Task: estimate the SevenNet-l3i5 (machine-learned potential) result for Na3LiO2 (R-3m, #166).
Answer: single-crystal elastic constant C11 45.90 GPa, single-crystal elastic constant C12 22.27 GPa, single-crystal elastic constant C13 25.44 GPa, single-crystal elastic constant C33 40.32 GPa and single-crystal elastic constant C44 2.17 GPa

Q: What does r2SCAN give for an isolated sheet of niobium disulfide?
A: The D(E) averaged from about 0.2 eV below to about 0.2 eV above EF is 0.892 states/eV per atom.

Task: estimate the LDA result for MoW2O9 (Cmmm, #65).
Answer: mean atomic volume 14.7 Å³ per atom

Q: What does HSE06@PBE give for HgCdS2 (P3m1, #156) (+0.8% isotropic strain within the (10-10) plane)?
A: The calculated bandgap energy is 1.09 eV.

Q: What does GFN1-xTB (tight binding) give for Ge2Si (I-4m2, #119) (-1% isotropic strain within the (001) plane)?
A: The calculated bandgap energy is 0.20 eV.

Q: What does r2SCAN give for Cu2Ru (Fm-3m, #225)?
A: The mean atomic volume is 15.5 Å³ per atom.

Task: estimate the PBE result for PbCaF4 (P4/mmm, #123).
Answer: Debye characteristic temperature from elastic data 298.4 K

Q: What does r2SCAN give for NbHfC2 (P4/mmm, #123)?
A: The single-crystal elastic constant C13 is 114.7 GPa, the single-crystal elastic constant C33 is 625.4 GPa, the single-crystal elastic constant C44 is 193.6 GPa, the VRH Poisson's ratio is 0.196, the polycrystalline longitudinal sound velocity is 7.355 km s⁻¹ and the S-wave velocity of the polycrystalline material is 4.524 km s⁻¹.

Task: estimate the PBE+D3(BJ) result for Ga4In4P5As3 (Cm, #8) (ε_[010] = +0.8%, uniaxial).
Answer: me* 0.05 m₀

Task: estimate the CHGNet 0.3.0 (machine-learned potential) result for clausthalite (lead selenide).
Answer: mean atomic volume 30.0 Å³ per atom
Measurements on it find a volume of 28.45 Å³/atom (120 K, diffraction).

Q: What does PET-OMat-S (machine-learned potential) give for Ga4In4As3Sb5 (Pmm2, #25)?
A: The arithmetic mean of the Voigt and Reuss shear moduli is 24.01 GPa, the E_VRH is 60.92 GPa, the VRH Poisson's ratio is 0.269, the empirical Vickers hardness estimate is 3.626 GPa, the polycrystalline longitudinal sound velocity is 3.777 km s⁻¹ and the S-wave velocity of the polycrystalline material is 2.124 km s⁻¹.

Task: estimate the LDA result for SnZrBa2O6 (P4/mmm, #123) (-2.4% isotropic strain within the (001) plane).
Answer: E(ε) − E(0) 20.39 meV per atom and mean in-plane stress σ∥ (positive = tensile) -10.16 GPa